First-principles data

[WC] H8N2ClF (space group F-43m), at 2.5 GPa: calculated smallest valence-to-conduction band gap at the same k-point = 5.779 eV
[PBEsol+D3] AgGaO2 (silver gallium oxide) (space group No. 156): calculated smallest valence-to-conduction band gap at the same k-point = 1.282 eV [measured: AgGaO2 (Pna21): band gap 2.19 eV (powder)]
[r2SCAN] Mg6ZnAl (space group Amm2): density of electronic states g(E) within roughly 0.4 eV on either side of the Fermi level = 0.361 states/eV per atom, configurational energy (P4/mmm ordering taken as zero) = 0.386 meV/atom
[MS1] HfNi4S4 (space group No. 121): density of electronic states g(E) within roughly 0.2 eV on either side of the Fermi level = 0.875 states/eV per atom
[PET-OMat-S (machine-learned potential)] Nb2TaAl (space group P4/mmm): lowest optical-branch frequency at the BZ center (negative for an imaginary mode) = 145.5 1/cm
[HSE06] Sr4Zn (space group No. 139), +2.4% biaxial strain parallel to (100): calculated Eg = 0.00 eV
[PET-OMAD-S (machine-learned potential)] Sr4SSe3 (space group No. 65): formation energy from the elements = -2.11 eV atom⁻¹
[PET-OMAD-S (machine-learned potential)] RbTlAg2Te2 (space group P-3m1), P-3m1 order with 62% unlike pairs: atomic volume = 30.8 Å3/atom
[PBEsol] Ti2NbCo4Ge4 (space group No. 71), +1.5% biaxial strain parallel to (010): density of electronic states g(E) within roughly 0.4 eV on either side of the Fermi level = 0.781 states/eV per atom, E(ε) − E(0) = 6.155 meV/atom, average in-plane stress (tensile positive) = 4.782 GPa
[rev-vdW-DF2] SnMo3S2Se6 (space group No. 156): density of electronic states g(E) within roughly 0.4 eV on either side of the Fermi level = 0.191 states/eV per atom
[HSE06] MgNbRuAl (space group No. 216): atomic volume = 15.3 Å3/atom
[PBEsol+SOC] SrBiFeNbO6 (space group No. 146): highest spin magnetic moment among all atomic sites = 3.557 Bohr magnetons, largest orbital moment magnitude on any atom = 0.040 Bohr magnetons
[PBEsol] ZnCuAl4O8 (space group F-43m), at 8 GPa: density of electronic states g(E) within roughly 0.4 eV on either side of the Fermi level = 0.244 states/eV per atom, spin polarisation near the Fermi level = -75.21 %, highest spin magnetic moment among all atomic sites = 0.620 Bohr magnetons
[rVV10] TaNbVWTe8 (space group Cm): magnetization M = 0.14 μB/atom
[HSE06+BSE] MgZn2Cl6 (space group C2/m), -2.25% biaxial strain in the (001) plane, other dimensions held: exciton binding energy (lowest direct state) = 1.016 eV, refractive index n at 589 nm with electron-hole interaction = 1.983
[PBEsol] PbIrF6 (space group No. 148): formation energy from the elements = -1.80 eV atom⁻¹
[PET-OMat-S (machine-learned potential)] Rh2Pt7 (space group No. 69): atomic volume = 15.3 Å3/atom
[PET-MAD-S 1.6 (machine-learned potential)] Ca4ZnS5 (space group R-3m): elastic modulus C44 = 32.45 GPa, Poisson's ratio (Hill) = 0.350, longitudinal wave velocity of the polycrystalline aggregate = 5.659 km s⁻¹, speed of sound (shear waves, polycrystal) = 2.718 km s⁻¹, Debye temperature from elastic constants = 326.2 K
[HSE06] MgMnF6 (space group No. 225), ↑↓↑↓ spin order: calculated Eg = 5.00 eV
[DD-RSH-CAM] Li3MoO3H3 (space group No. 146): calculated smallest valence-to-conduction band gap at the same k-point = 5.375 eV
[PET-OMat-S (machine-learned potential)] Al7P2BiSb4 (space group No. 160): lowest optical-branch frequency at the BZ center (negative for an imaginary mode) = 27.52 1/cm
[HSE06+D3] CI3F3Si (space group No. 12): calculated smallest valence-to-conduction band gap at the same k-point = 4.133 eV
[r2SCAN+D3(BJ)] CdHg2Zn2S5 (space group No. 160): atomic volume = 22.8 Å3/atom
[PBEsol] Ce2CuRuSi2 (space group P-4m2), -0.75% biaxial strain in the (001) plane: calculated Eg = 0.00 eV
[PET-OMAD-S (machine-learned potential)] Ca2Pt2GaSn3 (space group No. 8): atomic volume = 21.4 Å3/atom
[r2SCAN+rVV10] Hf2S3Te (space group P3m1): density of electronic states g(E) within roughly 0.2 eV on either side of the Fermi level = 0.203 states/eV per atom
[HSE06+D3] GeI3 (space group No. 148), under biaxial strain of +3% in the (10-10) plane, other dimensions fixed: calculated Eg = 2.97 eV
[PET-MAD-S 1.6 (machine-learned potential)] Ni2AgSn6 (space group No. 12), -0.75% biaxial strain parallel to (001): E(ε) − E(0) = 0.547 meV/atom, average in-plane stress (tensile positive) = -0.531 GPa
[SCAN] Ti4GaSn (space group P-6m2): density of electronic states g(E) within roughly 0.2 eV on either side of the Fermi level = 0.934 states/eV per atom
[r2SCAN] BaTiRuO6 (space group No. 163): D_calc = 4.782 g/cm³, mean distance to the closest neighbouring atom = 2.006 Å, lattice parameter along the a axis = 5.192 Å, unit-cell edge length c = 11.37 Å
[TPSS] La4O3 (space group No. 139), -1% biaxial strain parallel to (001): density of electronic states g(E) within roughly 0.2 eV on either side of the Fermi level = 0.633 states/eV per atom
[HSE06] K2FeRuO6 (space group No. 160), under uniaxial strain of -0.5% in the [0001] direction: highest spin magnetic moment among all atomic sites = 1.898 Bohr magnetons